| crystal | symmetry | case | measured | method | remark | result |
|---|---|---|---|---|---|---|
| FeLaSi2 | No. 11 | - | - | LDA | - | electronic DOS in a window of about ±0.4 eV centered on the Fermi energy 0.560 states/eV per atom |
| ordered PbS0.25Se0.75 | No. 11 | (001) surface, 12.1 Å thick layer | - | r2SCAN | - | E_vac − E_CBM 3.21 eV |
| In8N5As3 | P3m1 | neutral In vacancy (site 7 of 8), 48-atom cell | - | PBEsol+D3(BJ) | doubtful | electronic DOS in a window of about ±0.4 eV centered on the Fermi energy 0.180 states/eV per atom |
| CsBeF3 | P212121 | (100) surface, 9.6 Å film | - | PBEsol | - | E_vac − E_CBM 0.83 eV |
| ordered TiBr0.5I2.5 | No. 38 | tellurium substituting for iodine (Te_I) (site 3 of 3), 1 out of 20 | - | r²SCAN+D3(BJ)-ATM | doubtful: the run may have ended in a false, metastable or unconverged electronic or spin state | total spin moment ms of the cell 7 μB; maximum local spin moment 0.922 μB |
| BCo6Sn2 | No. 225 | - | - | r²SCAN+SOC | doubtful: the run may have ended in a false, metastable or unconverged electronic or spin state | electronic DOS in a window of about ±0.4 eV centered on the Fermi energy 0.967 states/eV per atom; maximum local spin moment 1.225 μB; maximum absolute site-resolved orbital moment m_orb 0.096 μB |
| Ru6Ti5W | No. 71 | - | - | HISS | - | calculated VBM–CBM gap 0.00 eV |
| CoCu4Pt | No. 164 | (10-10) surface, 9.0 Å thick layer | - | PBEsol | - | electronic DOS in a window of about ±0.2 eV centered on the Fermi energy 0.711 states/eV per atom; spin polarization around the Fermi energy -39.08 %; maximum local spin moment 1.638 μB |
| MgPSn | - | (10-11)-oriented film, ~8 Å thick, indexed on the ordered crystal's axes, outermost Sn replaced by Ge | - | SCAN+rVV10 | - | E_vac − EF 4.27 eV |
| cubic BaSnO3 | Pm-3m | Si substituting for Sn, 12.5% Si | undoped BaSnO3 (cubic perovskite, Pm-3m): band gap = 2.95 eV (single crystal, optical transmission) | r²SCAN0 | - | calculated largest gap near EF 3.639 eV; calculated HOMO-LUMO gap 3.639 eV |
| Au4InSc5 | No. 123 | (101) surface, 9.9 Å thick layer | - | HSE06 | - | calculated VBM–CBM gap 0.00 eV |
| C2NTi3 | No. 71 | (010) surface, 10.6 Å thick layer | - | SevenNet-0 (machine-learned potential) | - | specific surface energy 1.78 J/m^2 |
| CuPt5 | No. 123 | (110) surface, 7.8 Å thick layer | - | PBEsol | - | specific surface energy 2.19 J/m^2 |
| Fe3Ni4Pt | No. 139 | neutral antisite nickel on the platinum sublattice (Ni_Pt), 32-atom supercell, referenced to the pure elements | - | MACE-MPA-0 (machine-learned potential) | - | formation energy 0.43 eV |
| Ag2HgSe3SiTe | No. 8 | (010) surface, 16.7 Å thick layer | - | HSE06 | - | calculated direct gap Eg,dir 1.468 eV |
| FeP4Ru | No. 10 | (110) surface, 9.7 Å thick layer | - | HISS | - | E_vac − E_CBM 4.89 eV |